First-principles data

At the evGW@r2SCAN level, InGaAl8As4P6 in Pm (+0.75% isotropic strain within the (001) plane) shows a theoretical smallest direct gap of 2.154 eV.
According to RS-DDH, C18H4Cl4As4S4 in P-1 (at 0.5 GPa) has a theoretical smallest direct gap of 2.079 eV.
According to HSE06+D3(BJ), C2H7N3Se2 in P-1 has a theoretical smallest direct gap of 1.970 eV.
According to hybrid DFT (HSE06), scrutinyite (PbO2) (uniaxially strained by -1.6% along [001]) has a theoretical smallest direct gap of 0.292 eV.
According to mBJ, BaHfPb2O6 in P4mm has a theoretical smallest direct gap of 2.368 eV.
At the DFT (r2SCAN) level, NaCu2VS4 in P-42m ([110] axis strained by +2.4%, remaining dimensions unchanged) shows a theoretical smallest direct gap of 1.318 eV.
At the v2-sregTM level, MgHgZn3Te5 in Imm2 shows a theoretical smallest direct gap of 1.131 eV.
At the DFT (PBEsol) level, 8H-SiC (-2.4% isotropic strain within the (11-20) plane) shows a theoretical smallest direct gap of 2.689 eV. When unstrained SiC (3C, F-43m) is measured, the smallest direct gap is 6.0 eV (298 K).
According to r2SCAN50, In3Al2PSb4 in C2 (-3% isotropic strain within the (001) plane) has a theoretical smallest direct gap of 3.327 eV.
According to hybrid DFT (HSE06), anti-K2NiF4-type Ca4Bi2O (+4.5% isotropic strain within the (100) plane) has a theoretical smallest direct gap of 1.256 eV, an energy relative to the unstrained cell of 30.04 meV/atom and a mean in-plane stress, positive in tension of 3.853 GPa.
At the hybrid DFT (HSE06) level, beta-NaFeO2-type MgSiN2 ([001] axis strained by +1.6%, remaining dimensions unchanged) shows a theoretical smallest direct gap of 5.849 eV, a hole mass (harmonic mean over directions) of 1.356 m_e, an energy relative to the unstrained cell of 2.852 meV/atom and a uniaxial stress, positive in tension of 5.514 GPa. Measurements on MgSiN2 (Pna21) find a smallest direct gap of 6.35 eV (film, optical transmittance).
At the DD-RSH-CAM+SOC level, Si8H19AlCl2N2 in P21 shows a theoretical smallest direct gap of 6.233 eV.
At the r2SCAN+D3(BJ) level, C18H16N2O4 in P-1 shows a theoretical smallest direct gap of 2.849 eV.
According to optB86b-vdW, C18H8N4O2 in C2/m (under an applied pressure of 2 GPa) has a theoretical smallest direct gap of 1.315 eV.
At the DFT-LDA level, Na2ZrSeO6 in R-3 (+1% isotropic strain within the (0001) plane) shows a theoretical smallest direct gap of 1.975 eV.
According to DFT (PBEsol), B2PAs in I-42d has a theoretical smallest direct gap of 1.255 eV.
At the r2SCAN+rVV10 level, AgPbSeF in P4/nmm shows a theoretical smallest direct gap of 1.897 eV.
According to hybrid DFT (HSE06), Mg5TeSe4 in Immm (+1% isotropic strain within the (100) plane) has a theoretical smallest direct gap of 1.555 eV, a hole mass (harmonic mean over directions) of 0.417 m_e, an energy relative to the unstrained cell of 1.712 meV/atom and a mean in-plane stress, positive in tension of 1.309 GPa.
According to DFT (PBEsol), gamma-Ba4Ta2O9 in P63/m (uniaxially strained by -2.4% along [1-100]) has a theoretical smallest direct gap of 4.096 eV.
At the hybrid DFT (HSE06) level, BeHg3Te3S in R3m shows a theoretical smallest direct gap of 0.969 eV and a hole mass (harmonic mean over directions) of 0.188 m_e.
At the AM05 level, orthorhombic AgCNS (uniaxially strained by +2% along [001]) shows a theoretical smallest direct gap of 2.594 eV.
At the hybrid DFT (HSE06) level, Rb2BaPb2Te4 in C2/m (at the lattice parameters of Cs2BaPb2Te4) shows a theoretical smallest direct gap of 1.396 eV.
At the GW (G0W0@HSE06) level, KSbI4 in C2/m (+0.75% biaxial strain in the (100) plane) shows a theoretical smallest direct gap of 2.941 eV.
At the r2SCANh level, K2PbCd2Te4 in C2/m shows a theoretical smallest direct gap of 2.173 eV.
At the DFT-LDA level, C14H16Cl2N2O6 in P-1 shows a theoretical smallest direct gap of 1.403 eV.
According to hybrid DFT (HSE06), CaZrPb2O6 in P4mm (at the lattice parameters of CaTiPb2O6) has a theoretical smallest direct gap of 3.340 eV.
At the CAM-B3LYP+SOC level, RbLuTe2 in P63/mmc shows a theoretical smallest direct gap of 5.137 eV, a shear modulus (Hill average) of 18.60 GPa, a Young's modulus (Hill average) of 46.25 GPa, an elastic constant C11 of 57.85 GPa, an elastic constant C12 of 18.24 GPa and an elastic constant C13 of 16.02 GPa.
According to HSE12, LiAlSe2 in I-42d has a theoretical smallest direct gap of 4.220 eV and a hole mass (harmonic mean over directions) of 0.554 m_e. Experimentally, LiAlSe2 (Pna21) has a band gap of 3.6 eV (powder, optical band gap).
At the HSE06+D3(BJ) level, C28H22O2S4 in P21/c shows a theoretical smallest direct gap of 1.885 eV.
At the HSE06+D3(BJ) level, C4H4GaI3N2 in P-1 (under an applied pressure of 2 GPa) shows a theoretical smallest direct gap of 3.216 eV.
At the DFT (PBEsol) level, brannerite-type ZnV2O6 in C2/m (uniaxially strained by +1% along [001]) shows a theoretical smallest direct gap of 2.269 eV. Experimentally, unstrained ZnV2O6 (C2/m) has a smallest direct gap of 2.6 eV (powder, diffuse reflectance).
At the DFT (r2SCAN) level, InGa4P2As3 in Imm2 (-4.5% isotropic strain within the (001) plane) shows a theoretical smallest direct gap of 1.149 eV.